Simulation summary

Q: What does vdW-DF-cx give for CsCl-type lithium auride [Pm-3m]?
A: The net moment is 0.00 μB per atom.

Task: estimate the DFT-PBEsol result for BaBC7 [P-6m2].
Answer: volume 12.8 Å³ per atom

Q: What does r2SCAN, averaged at 300 K give for Al2PbS4 [Cccm]?
A: The mean hole mass is 1.13 mₑ.

Task: estimate the a relaxation time of 10 fs in r2SCAN with spin-orbit coupling result for zinc monouranate [R-3m] (temperature: 600, doping: 20).
Answer: peak power factor with electrons at 600 K for 10 fs 18.8 μW/(cm K²) and peak power factor with holes at 600 K for 10 fs 29.5 μW/(cm K²)

Task: estimate the DFT-r2SCAN result for BiAuK3Cs [Cmcm].
Answer: net moment 0.00 μB per atom

Q: What does r2SCAN+rVV10 give for AlTl2CuP2 [Ibam]?
A: The net moment is 0.00 μB per atom.

Task: estimate the r2SCAN with spin-orbit coupling, by independent particles and with the shift to HSE06's gap, at long wavelengths result for LuWSe2Br3 [P3] (gap: HSE06, wavelength: 589, thickness: 500).
Answer: long-wave refractive index by independent particles with spin-orbit coupling 2.52 and long-wave birefringence by independent particles with spin-orbit coupling 0.388

Task: estimate the PBEsol with the coupling to phonons result for tetragonal germanium monophosphide.
Answer: Sommerfeld coefficient γ 1.29 mJ/(mol K²)

Q: What does DFT-HSE06 give for RhIrBeB2 [P4/nmm]?
A: The density is 11.16 g/cm³.

Q: What does r2SCAN, with faces that a learned potential relaxed and DFT didn't give for half-Heusler SnCuMg?
A: The formation energy of a 5 nm particle, from slabs that a learned potential relaxed and DFT didn't is -0.018 eV per atom.

Task: estimate the DFT-r2SCAN result for CuNb6Ge [Pm-3].
Answer: calculated band gap 0.00 eV

Q: What does DFT-r2SCAN give for PbCs4SF4 [Cm]?
A: The calculated band gap is 1.59 eV.

Q: What does DFT-r2SCAN give for ε-titanium(II) hydride [I4/mmm]?
A: The volume is 7.1 Å³ per atom.
As measured, it has a volume of 7.25 Å³/atom (diffraction).

Task: estimate the DFT-r2SCAN result for PdRh2H2 [I-4m2].
Answer: density 10.38 g/cm³, cohesive energy 3.90 eV/atom and states at Fermi level 0.515 per eV per atom

Q: What does r2SCAN+rVV10, averaged at 300 K give for stannous iodide [C2/m]?
A: The mean hole mass is 0.709 mₑ.

Task: estimate the r2SCAN+rVV10 result for Cs3Ge2Cl7 [I4/mmm].
Answer: volume 31.2 Å³ per atom

Q: What does DFT-r2SCAN give for Al9Rh2Ba [P6/mmm]?
A: The density is 4.24 g/cm³, the energy above competing phases is -24 meV/atom, the cohesive energy is 4.38 eV/atom and the states at Fermi level is 0.13 per eV per atom.

Task: estimate the DFT-r2SCAN result for TiCa2O4 [Pbam] (no spin).
Answer: calculated band gap 3.10 eV

Task: estimate the DFT-r2SCAN result for Zn2GaO5B [Pbam].
Answer: density-of-states mass of the electrons 0.34 mₑ, electron mass in the lightest direction 0.33 mₑ, electron mass in the heaviest direction 0.35 mₑ, electrons' distance to the next band at their edge 1.77 eV, density-of-states mass of the holes 2.98 mₑ and hole mass in the lightest direction 0.83 mₑ

Task: estimate the r2SCAN+rVV10 result for Y2P [R-3m].
Answer: net moment 0.00 μB per atom

Q: What does DFT-PBEsol give for Sc2ZnTe5 [P3m1] (wavelength: 1550, thickness: 10)?
A: The yellowness b* is 12, the chroma C* is 12, the share of sunlight that a flat surface absorbs is 58 %, the transmittance of daylight through a film 10 nm thick is 46 %, the width of the hyperbolic range of photon energy is 0.00 eV and the contrast of the reflectance between polarisations at 1550 nm is 13 points.

Q: What does r2SCAN+rVV10 give for CdAc2Se4 [Fd-3m]?
A: The lowest optical vibration at Γ is 15 cm⁻¹ and the top vibration frequency is 193 cm⁻¹.

Task: estimate the DFT-HSE06 result for lithium trisilicate [Aem2].
Answer: calculated band gap 7.25 eV

Q: What does derived from a calculation of effective masses (r2SCAN on HSE06+D3's structure, without spin-orbit coupling) give for molybdenum(IV) selenide [P63/mmc]?
A: The mean electron mass within the layers in r2SCAN is 0.67 mₑ.